## Zn$_5$S$_4$Te(100) (space group I$\bar{4}$m2, no. 119), 7.7 Å thick layer
LDA results
calculated minimum direct band gap: 1.380 eV

## NaLi$_2$Sc$_3$N$_3$Cl$_3$(010) (space group Cm, no. 8), 5.0 Å thick layer
PBEsol results
calculated minimum direct band gap: 2.122 eV

## In$_2$AlAsSb$_2$(010) (space group Imm2, no. 44), 13.2 Å thick layer
HSE06@PBE results
calculated minimum direct band gap: 0.956 eV

## GaBN$_2$ (space group P3m1, no. 156)
PBEsol results
calculated minimum direct band gap: 3.319 eV

## B$_3$AlN$_4$(11$\bar{2}$0) (space group P3m1, no. 156), 4.0 Å thick layer
PBEsol results
calculated minimum direct band gap: 1.788 eV

## InS (space group P6$_3$/mmc, no. 194)
HSE06@PBE results
calculated minimum direct band gap: 1.487 eV
measured: InS (orthorhombic, Pnnm): smallest direct gap 2.58 eV (single crystal, 10 K, optical absorption)

## SiO$_2$(010) (space group Pna2$_1$, no. 33), 14.1 Å thick layer
HSE06@PBE results
calculated minimum direct band gap: 5.751 eV
measured: bulk SiO2 (P42/mnm): optical gap 8.75 eV (single crystal, 290 K, optical absorption threshold)

## HfTiO$_4$(100) (space group C2/m, no. 12), 5.1 Å thick layer
PBEsol results
calculated minimum direct band gap: 2.931 eV

## LuTaO$_4$ (space group P2/c, no. 13)
PBE results
calculated minimum direct band gap: 4.550 eV

## WMoSe$_3$Te (space group Pmn2$_1$, no. 31)
rev-vdW-DF2 results
calculated minimum direct band gap: 0.903 eV

## zincblende AlN(110), 9.3 Å thick layer
PBE0@PBE results
calculated minimum direct band gap: 4.831 eV
measured: AlN (F-43m): smallest direct gap 5.93 eV (film, spectroscopic ellipsometry)

## anti-CdCl2-type Cs$_2$O
PBEsol results
calculated minimum direct band gap: 1.489 eV
measured: smallest direct gap 2.2 eV (powder, 4.2 K, optical absorption)

## RbLuSe$_2$ (space group R$\bar{3}$m, no. 166)
PBE results
calculated minimum direct band gap: 2.588 eV

## TlBiSe$_2$(11$\bar{2}$0) (space group R$\bar{3}$m, no. 166), 6.5 Å thick layer
HSE03 results
remark: doubtful: the gap is so narrow that the bands may be crossed or inverted
calculated minimum direct band gap: 0.360 eV

## Nb$_2$S$_5$(100) (space group C2, no. 5), 19.5 Å thick layer
PBE results
calculated minimum direct band gap: 0.760 eV

## LiBiSeTe (space group Pmn21), (100) surface, 6.7 Å film
HSE06@PBE results
calculated minimum direct band gap: 1.176 eV